GeSi6C (#160), ε_[1-100] = +2.4%, uniaxial
functional: PBEsol
volume: 18 Å³/atom

Al3Ru4Si (#47)
functional: PBEsol
bulk modulus: 233 GPa

Mo2YLa5O12 (#1)
functional: r2SCAN
remark: not the ground state; doubtful
hole mass (harmonic mean over directions): 4.092 m_e

Sn2PbSiO8 (C2/m)
functional: PET-OMAD-S (machine-learned potential)
bulk modulus: 182 GPa

RhVTa2 (#123)
functional: AM05
formation energy: -0.3 eV/atom

AgBaI3 (#12)
functional: r2SCAN
static dielectric constant: 8

HfCaK2S4 (#10)
functional: HSE06
calculated band gap: 2.3 eV

AgRbSeTe2 (#15)
functional: PET-OMat-S (machine-learned potential)
formation energy: -0.4 eV/atom

isokite (MgCaPO4F)
functional: WC
volume: 11 Å³/atom

BiSn6Au3Sb2 (#12), ε_[001] = +0.75%, uniaxial
functional: PET-OMat-S (machine-learned potential)
energy relative to the unstrained cell: 0.264 meV/atom
uniaxial stress, positive in tension: 0.427 GPa

Al2Se5 (I4/m)
functional: HSE06
mean electron effective mass: 0.56 m_e

PtCa2Se (#123)
functional: HSE06
remark: doubtful: it includes the strain energy of another functional's geometry
formation energy: -1.4 eV/atom

In3AsO4 (#173)
functional: PBEsol
formation energy: -1.0 eV/atom

RuFe2Nb9 (#12)
functional: r2SCAN
density of states within about 0.4 eV of the Fermi level: 0.684 states/eV per atom
shear modulus (Hill average): 77.84 GPa
Young's modulus (Hill average): 207.0 GPa
highest zone-centre vibration of the computed cell: 269.2 cm⁻¹
energy of mixing from Nb3Ru and Nb3Fe in the P4/mmm structure: 38.09 meV/atom
Poisson's ratio (Hill average): 0.330

germanium(IV) oxide (GeO2) (#61)
functional: r2SCAN
volume: 10 Å³/atom
measured: GeO2 (P42/mnm): volume = 9.23 Å³/atom (diffraction)

MgSnF6 (P312)
functional: r2SCAN+D3(BJ)
remark: without LO-TO splitting
highest zone-center phonon frequency: 608 cm-1

TaVAu6 (Cmmm)
functional: LDA
volume: 16 Å³/atom

tetrataenite (FeNi)
functional: r2SCAN
density of states within about 0.2 eV of the Fermi level: 0.627 states/eV per atom
spin polarisation near the Fermi level: -52.72 %
largest spin moment on one atom: 2.962 μB
measured: Fe0.5Ni0.5 (alloy, Fm-3m): ordered moment = 2.6 μB (for Fe, neutron diffraction and magnetometry)

HfSnO3 (#160)
functional: MACE-MPA-0 (machine-learned potential)
elastic constant C44: 47.12 GPa
Poisson's ratio (Hill average): 0.311
longitudinal speed of sound in a polycrystal: 5.062 km/s
transverse speed of sound in a polycrystal: 2.653 km/s
elastic Debye temperature: 359.1 K

AuTiSi2 (#123)
functional: r2SCAN
formation energy: -0.2 eV/atom

V10ZrHf (#12), (001) in-plane biaxial strain of +1.6%
functional: HSE06
volume: 15 Å³/atom

dinickel orthosilicate (Ni2SiO4) (#227), (111) in-plane biaxial strain of +3%
functional: PBEsol
lowest optical phonon at the zone centre (negative if imaginary): 149.1 cm⁻¹

InGa4AsBi4 (R3m)
functional: PBEsol
density of states within about 0.2 eV of the Fermi level: 0.159 states/eV per atom
shear modulus (Hill average): 19.08 GPa
Young's modulus (Hill average): 49.84 GPa
elastic constant C11: 69.46 GPa
elastic constant C12: 30.41 GPa
elastic constant C13: 26.47 GPa

WIrO5 (#107)
functional: PBEsol
mean distance to the nearest neighbour: 1.842 Å
lattice constant a: 5.234 Å

TiGeSi (Cmmm), on the lattice of WGeSi
functional: r2SCAN
electron-phonon coupling constant λ: 0.781
electrons' mean free path at 300 K: 3.321 nm

Ta2CaBa2O8 (#166)
functional: r2SCAN
density: 6.155 g/cm³
mean distance to the nearest neighbour: 1.990 Å
lattice constant a: 6.023 Å
mean distance from Ba to its 4 nearest neighbours: 2.630 Å
mean distance from Ca to its 4 nearest neighbours: 2.580 Å

Zn3HgS4 (#160)
functional: PBEsol
remark: without LO-TO splitting
highest zone-center phonon frequency: 337 cm-1

RhAsSe (P213), at 20 GPa
functional: r2SCAN
volume: 16 Å³/atom

aluminum orthoniobate (AlNbO4) (#65)
functional: r2SCAN
calculated band gap: 1.9 eV

In7PAs6 (R3m), at 6 GPa
functional: r2SCAN
remark: without LO-TO splitting
highest zone-center phonon frequency: 348 cm-1

Be4Si3CN8 (#5), ε_[001] = -2.4%, uniaxial
functional: r2SCAN
lowest optical phonon at the zone centre (negative if imaginary): 200.7 cm⁻¹
mean electronic relative permittivity: 4.290
long-wavelength refractive index (mean over directions): 2.071

PdNiRh4La2B2 (#139), ε_[001] = +3%, uniaxial
functional: r2SCAN
lattice constant a: 5.989 Å
lattice constant c: 8.652 Å
density: 9.375 g/cm³
mean distance to the nearest neighbour: 2.291 Å
shortest distance from Ni to its first shell of neighbours: 2.056 Å
longest distance from Ni to its first shell of neighbours: 2.056 Å